crystal & space group & case & theory & remark & net magnetization [μB per atom] & experiment \\
\hline
vanadium ditelluride & P6$_3$mc & +1.5% biaxial strain in the (0001) plane & r2SCAN+rVV10 & doubtful & 0.44 & - \\
EuCuSF & P4/nmm & +1% uniaxial strain along [001] & PBEsol+SOC & - & 1.74 & - \\
manganese ditelluride & R$\bar{3}$m & -1.6% biaxial strain in the (0001) plane & r2SCAN+rVV10 & - & 1.05 & - \\
BaMoF$_6$ & R$\bar{3}$ & +1.12% shear strain between [11-20] and [0001] & HSE06 hybrid DFT & - & 0.25 & - \\
PtCo$_4$Ni$_3$ & Pmm2 & - & HSE06 hybrid DFT & doubtful: the cells may be in different spin or electronic states, so their differences needn't come from the stated change & 1.33 & - \\
NbCo$_8$ & I4/mmm & - & DFT (PBEsol) & - & 1.14 & - \\
Ba₂LaRuO₆ (barium lanthanum ruthenium oxide) & P1̄, #2 & - & HSE06 hybrid DFT & - & 0.30 & - \\
Cr$_5$Ir & P4/mmm & - & r2SCAN meta-GGA & doubtful & 0.51 & - \\
MgMnRu$_4$Ga$_2$ & P4/mmm & P4/mmm order with 67% unlike pairs & OFR2 & - & 0.25 & - \\
CsCl-type CoSi & Pm-3m & -1.5% biaxial strain in the (001) plane & r2SCAN+SOC & - & 0.43 & - \\
MnFePdNi$_9$ & P4mm & - & DFT-LDA & - & 0.94 & - \\
VPdTe$_4$ & Cm & - & rev-vdW-DF2 & - & 0.13 & - \\
CsCrSe$_2$ & R$\bar{3}$m & - & HSE06 hybrid DFT & - & 0.75 & - \\
RuCo$_4$Ni & P3m1 & - & DFT (PBEsol) & - & 1.07 & - \\
Mn$_2$Pt$_3$ & I4/mmm & - & revTPSS & not the ground state & 1.78 & - \\
Rh$_2$MnSe$_6$ & C2/m & - & vdW-DF-C09 & - & 0.19 & - \\
MgTi2O4 & Fd-3m & - & DFT-LDA & - & 0.00 & - \\
Ce2AsCl2I & P4mm & +2% uniaxial strain along [001] & optB86b-vdW & - & 0.31 & - \\
Re$_3$Pt$_{12}$Ni & P4/mmm & - & r2SCAN meta-GGA & - & 0.43 & - \\
RhAg$_6$ & I4/mmm & - & r2SCAN meta-GGA & - & 0.11 & - \\
IrCo2Ni8 & C2/m & -3% uniaxial strain along [010] & BEEF-vdW & - & 0.80 & - \\
cubic double perovskite barium ferromolybdate & - & - & r2SCAN meta-GGA & - & 0.40 & saturation moment per atom = 0.36 μB (powder, SQUID magnetometry) \\
NpAlGa & P6/mmm & P6/mmm order with 20% unlike pairs & HSE06 hybrid DFT & - & 1.38 & - \\
Mn$_4$Co$_3$Pt & P4/mmm & on the lattice of Mn4Co3Ni & DFT-LDA & - & 1.97 & - \\